Calculated properties

HSE06 predicts that Mo substituting for Sn (3-fold site) in Sn3O4 in P21/c (1 in 12) (remark: doubtful: it includes the strain energy of another functional's geometry) has an energy of substitution of 2.9 eV.

HSE12 gives a nanosheet of monoclinic ordered GeS0.5Se0.5 in P2_1/c (2 layers) an ionisation energy of 5.3 eV. Measurements on GeS0.5Se0.5 (alloy, Pnma) find an ionisation energy of 5.6 eV (XPS).

PBEsol gives a neutral Ga vacancy (site 3 of 4) in YCu4Ga8 in C2/m (26-atom cell, from the pure elements) a formation enthalpy of 0.2 eV.

PET-OMat-S (machine-learned potential) gives the (11-20) surface plane of trigonal BaCa2Br6 (barium calcium bromide) in P-31m (7.4 Å film) a surface formation energy of 0.2 J m-2.

LDA gives the (1 1 0) surface plane of monoclinic LiBaGaP2 (lithium barium gallium phosphide) in C2/m (7.6 Å film) an electron affinity of 3.3 eV.

HSE06 predicts that HfTi7Zn4N4 in Aem2 (far pair) has a DOS within ~0.4 eV of EF of 0.339 states/eV per atom.

HSE06 predicts that the (100) surface of AlBN2 in P-4m2 (12.6 Å film) has a mean nearest-neighbour (NN) spacing of 1.661 Å, a vertical distance between the film's topmost and bottommost nuclei of 11.56 Å and a shortest interatomic contact of 1.479 Å.

r2SCAN gives monoclinic YSeO3F in P2_1/c an E_f of -2.6 eV/atom.

HISS gives bismuth substituting for silicon in A15 Nb3Si in Pm-3n (25% Bi) a DOS within ~0.4 eV of EF of 0.747 states/eV per atom.

PBEsol predicts that the (001) surface of HfTaC2 in P4/nmm (9.0 Å film) has a DOS within ~0.2 eV of EF of 0.277 states/eV per atom.

LDA predicts that a (010) film of Ca2VO4 (about 14 Å thick (on the ordered crystal's own axes)) has a highest spin magnetic moment among all atomic sites of 1.105 μ_B.

PBEsol gives rhombohedral Ba6IrPt2 intermetallic in R-3 a DOS within ~0.4 eV of EF of 0.657 states/eV per atom.

SevenNet-l3i5+D3(BJ) (machine-learned potential) gives monoclinic ScBi4SbTe9 in Cm a bulk elastic modulus of 35 GPa.

HSEsol predicts that the (0 0 1) surface plane of tetragonal RbO4I in I4_1/a (6.5 Å film) has an electron affinity of 4.1 eV.

MACE-MPA-0 (machine-learned potential) predicts that rhombohedral Ga3Al2P4Sb in R3m has a Hill-averaged shear modulus GH of 35.90 GPa, a VRH Young's modulus of 93.09 GPa, an elastic stiffness c11 of 126.2 GPa, an elastic stiffness c12 of 49.47 GPa, an elastic stiffness c13 of 47.48 GPa and an elastic stiffness c33 of 146.5 GPa.

HSE06 predicts that tetragonal YMn2Ga4 intermetallic in I4/mmm (remark: doubtful: it includes the strain energy of another functional's geometry) has an E_f of -0.3 eV/atom.

HISS gives the (0 1 0) surface plane of monoclinic KAuCdS2 (potassium gold cadmium sulfide) in P2/c (21.4 Å film) a calculated band gap of 3.4 eV.

PBEsol predicts that rhodium substituting for strontium (10-fold site) in rhombohedral strontium orthovanadate in R-3m (1 in 6) has an energy of substitution of 9.2 eV.

r2SCAN+rVV10 predicts that carbon substituting for nitrogen in hexagonal Hf4ZnN2S in P-6m2 (1 in 8) has a DOS within ~0.4 eV of EF of 0.271 states/eV per atom.

WC gives Hg substituting for Au in AuCoS2 in P2/c (1 in 8) (remark: doubtful: it includes the strain energy of another functional's geometry) an energy of substitution of -0.6 eV.

PBEsol gives the (1 0 0) surface plane of tetragonal CaMnSb2 (calcium manganese antimonide) in P4/nmm (4.3 Å film) (remark: not the ground state; doubtful) an electron work function of 4.1 eV.

r2SCAN gives tetragonal Sr4In3AuN4 (strontium indium gold nitride) in I4mm a ρ of 6.513 g/cm3, a mean nearest-neighbour (NN) spacing of 2.248 Å, a cell parameter a of 5.374 Å, a lattice parameter c of 16.74 Å, an average In nearest-neighbor distance of 2.065 Å and an average Au nearest-neighbor distance of 2.103 Å.

TASK gives the (10-10) surface plane of hexagonal ScAgSn intermetallic in P6_3mc (15.8 Å film) an electron work function of 4.2 eV.

PBEsol gives the (110) surface of CrSi in P4/nmm (10.6 Å film) an electron work function of 4.7 eV. In the lab, CrSi (P213) shows a work function of 3.47 eV (298 K).

LDA predicts that a neutral silicon monovacancy (site 4 of 8) in monoclinic GeSi4C2 in Cm (42-atom cell, from the pure elements) (remark: doubtful: it includes the strain energy of another functional's geometry) has a formation enthalpy of 0.4 eV.

PBEsol gives tetragonal TiPtNiZn intermetallic in I-4m2 an elastic stiffness c33 of 290.6 GPa, an elastic stiffness c44 of 95.91 GPa and a VRH Poisson's ratio of 0.349.

optB88-vdW gives arsenic substituting for niobium in hexagonal Nb3Se4 (niobium selenide) in P6_3/m (1 in 12) a DOS within ~0.4 eV of EF of 0.467 states/eV per atom.

HSE06 predicts that Zr substituting for Mg in MgTe in F-43m (1 in 16) has a calculated maximum bandgap in the neighbourhood of the Fermi energy of 2.062 eV, a calculated energy gap between occupied and unoccupied states of 1.220 eV, a total spin moment per cell of 2 μ_B and a highest spin magnetic moment among all atomic sites of 1.326 μ_B. As measured, undoped MgTe (F-43m) has a band gap of 3.6 eV.

PET-OMat-S (machine-learned potential) predicts that rhombohedral LaPdAuAg intermetallic in R3m has a bulk elastic modulus of 74 GPa.

r2SCAN predicts that the (10-10) surface plane of trigonal ZrNiAuAl intermetallic in P-3m1 (11.0 Å film) has a calculated band gap of 0.0 eV.

PBEsol predicts that the (10-10) surface of Mg3IrGa3Ge2 in P-62m (11.8 Å film) (remark: doubtful) has a DOS within ~0.2 eV of EF of 0.356 states/eV per atom.

HSE06 gives a neutral fluorine monovacancy in trigonal potassium hexafluoropalladate(IV) in P-3m1 (27-atom cell, from the pure elements) (remark: doubtful: it includes the strain energy of another functional's geometry) a formation enthalpy of 2.4 eV.